DFT results

[B3LYP] In₂AlAs₂Sb in P3m1, under an applied pressure of 1 GPa (remark: doubtful: the run may have ended in a false, metastable or unconverged electronic or spin state): calculated E_gap = 0.35 eV
[PBEsol] Pb₃C₂Ge in P3m1, under an applied pressure of 2 GPa: volume = 21.2 Å³ per atom
[PBEsol] GeSi₂ in Cm, +1.5% biaxial strain in (001), no Poisson relaxation: calculated E_gap = 0.32 eV
[PBE] Sc2In2AlGaN6 in Pm, -0.5% biaxial strain in the (010) plane: a = 5.509 angstrom, lattice parameter b = 3.187 angstrom, unit-cell parameter c = 7.636 angstrom, D_calc = 6.196 g/cm³, avg. NN distance r_NN = 2.171 angstrom, shortest bond length from Sc to its first coordination sphere = 2.172 angstrom
[PET-OMAD-S (machine-learned potential)] TaNbN₂ in Imm2: bulk elastic modulus = 304 GPa
[PBE] SnSi₇ in P4̄3m, keeping the GeSi₇ lattice (remark: doubtful: the gap is so narrow that the bands may be crossed or inverted): calculated minimum direct energy gap = 0.114 eV
[PBEsol] In₃Ga₃N₄Sb₂ in Cm, (100) in-plane biaxial strain of +3%: a = 12.51 angstrom, lattice parameter b = 3.574 angstrom, unit-cell parameter c = 10.55 angstrom, D_calc = 6.417 g/cm³, avg. NN distance r_NN = 2.138 angstrom, shortest bond length from In to its first coordination sphere = 2.143 angstrom
[PBEsol] ScNi₂ in Fd3̄m: volume = 13.2 Å³ per atom; vs lab value: volume = 13.72 Å³/atom (diffraction)
[PBEsol] NiCuAl₂ in P4/mmm, (100) in-plane biaxial strain of +0.5%: volume = 12.3 Å³ per atom
[SevenNet-l3i5+D3(BJ) (machine-learned potential)] Y₂O₃ in R3̄c: ΔE_f = -3.59 eV per atom; vs lab value: Y2O3 (cubic, Ia-3): formation enthalpy = -1905 kJ/mol (thermochemical tables)
[PBEsol] MnN in P6₃/mmc (remark: not the ground state): magnetic moment = 0.87 Bohr magnetons per atom
[MACE-MPA-0+D3(BJ) (machine-learned potential)] Sc₃GaN₄ in R3̄m, (0001) in-plane biaxial strain of -1.2%: strain energy per atom = 5.098 meV/atom, ⟨σ_∥⟩ (tension positive) = -6.504 GPa
[PET-MAD-S 1.6 (machine-learned potential)] CaGeMoO₆ in P312 (remark: without LO-TO splitting): ω_max(Γ) = 759 1/cm
[PBEsol] BeCd₃S₂Se₂ in P3m1, (112̄0) in-plane biaxial strain of -0.5%: a = 4.018 angstrom, unit-cell parameter c = 13.39 angstrom, D_calc = 5.014 g/cm³, avg. NN distance r_NN = 2.399 angstrom, shortest bond length from S to its first coordination sphere = 2.069 angstrom, maximum first-shell S–neighbour separation r_max = 2.508 angstrom
[PBE] Sn₂Cd₂Se₃Te in Pmmm: ΔE_f = -0.39 eV per atom
[PBEsol] Hf₂SnGeO₈ in Immm: lowest optical phonon frequency at Γ (imaginary shown as negative) = 48.90 1/cm, mean electronic dielectric constant ε_∞ = 4.608, static refractive index n(0) averaged over directions = 2.147
[rev-vdW-DF2] TaWSe4 in P2/m: volume = 21.1 Å³ per atom
[PBE] SnBi₂Te₄ in Cccm: volume = 36.1 Å³ per atom
[PBE0] Hg₂SSe in P3m1, (0001) in-plane biaxial strain of -2.25%: calculated E_gap = 0.68 eV
[PBEsol] Cd₂PCl in R3m, (0001) in-plane biaxial strain of +1.6%: calculated E_gap = 0.00 eV
[r2SCAN+D3(BJ)] W2V2S5Te3 in Cm: volume = 20.3 Å³ per atom
[PBE] SnI₂ in P4₂/mnm: volume = 45.5 Å³ per atom
[LDA] Mg2Cu3O5 in Imm2: near-Fermi-level density of states (DOS, window half-width ≈ 0.2 eV) = 0.716 states/eV per atom
[PET-OMat-S (machine-learned potential)] HgZnS₂ in R3m, (0001) in-plane biaxial strain of +1%: strain energy per atom = 1.524 meV/atom, ⟨σ_∥⟩ (tension positive) = 1.028 GPa
[PBEsol] SnC in R3m: ΔE_f = 0.78 eV per atom
[LDA] CdZnSeTe in Pmm2, -2% biaxial strain in the (001) plane: lowest optical phonon frequency at Γ (imaginary shown as negative) = 44.34 1/cm
[r²SCAN] cubic BaSnO₃ in Pm3̄m, -0.5% uniaxial deformation along [001] (remark: doubtful): harmonic mean of the directional hole effective masses = 1.031 m0
[SCAN] AgCrSSe in R3m (remark: doubtful: it includes the strain energy of another functional's geometry): ΔE_f = -0.68 eV per atom
[PBE+rVV10L] InAlSb₂ in F4̄3m: calculated minimum direct energy gap = 0.538 eV
[LDA] Cu₂GaAlO₄ in P3̄m1, +0.5% uniaxial deformation along [112̄0]: strain energy per atom = 0.194 meV/atom, σ (uniaxial, tension positive) = 1.210 GPa
[PET-OMat-S (machine-learned potential)] Ge3N4 in I-43d: volume = 11.6 Å³ per atom
[PBEsol] MgZnAl₄O₈ in F4̄3m, (001) in-plane biaxial strain of +1.2%: calculated E_gap = 4.25 eV